Calculated properties

crystal & space group & case & theory & atomic volume [Å³/atom] & lab value \\
\hline
CdMgS7Zn5 & R3m, rhombohedral & - & r2SCAN+D3(BJ) & 20 & - \\
SeZn & R3m, rhombohedral & - & LC-ωPBE & 22 & SeZn (F-43m): volume = 22.76 Å³/atom (diffraction) \\
Mg3ZnO4 & P-43m & at 16 GPa & r2SCAN meta-GGA & 11 & - \\
ordered Sn0.25Si0.125Ge0.625 & Cm, monoclinic & under biaxial strain of +3% in the (001) plane & DFT-LDA & 26 & - \\
ordered Mg0.25Hg0.75Se0.25Te0.75 & R3m, rhombohedral & under biaxial strain of -1.6% in the (0001) plane & DFT (PBEsol) & 32 & - \\
In4BiSb3S4 & P1 & - & r2SCAN+D3(BJ) & 30 & - \\
AlGa3N2P2 & P3m1 & - & r2SCAN-L & 16 & - \\
As4O3Rh4S & Cm, monoclinic & - & MACE-MPA-0 (machine-learned potential) & 15 & - \\
Ir & Cmcm, orthorhombic & - & SevenNet-0 (machine-learned potential) & 15 & Ir (Fm-3m): volume = 14.15 Å³/atom (diffraction) \\
STi2 & P6_3/mmc, hexagonal & - & HSE06 hybrid DFT & 16 & STi2 (Pnnm): volume = 14.72 Å³/atom (diffraction) \\
ZnO & I4/m & - & MS1 & 14 & ZnO (P63mc): volume = 11.90 Å³/atom (298 K, diffraction) \\
A15 SnV3 & - & under biaxial strain of -0.5% in the (001) plane & MS1 & 15 & unstrained SnV3 (Pm-3n): volume = 14.99 Å³/atom (diffraction) \\
BeCd4S5 & I-4, tetragonal & 2 GPa & r2SCAN meta-GGA & 22 & - \\
ILiO3 & P6_3, hexagonal & under biaxial strain of +0.8% in the (0001) plane & PET-OMAD-S+D3(BJ) (machine-learned potential) & 12 & unstrained ILiO3 (P63): volume = 13.44 Å³/atom (diffraction) \\
Al2O4Sr & P2_1/m, monoclinic & - & SevenNet-0 (machine-learned potential) & 11 & Al2O4Sr (P21): volume = 13.71 Å³/atom (diffraction) \\
ordered Ge0.8Si0.2 & C2/m, monoclinic & - & DFT-LDA & 21 & - \\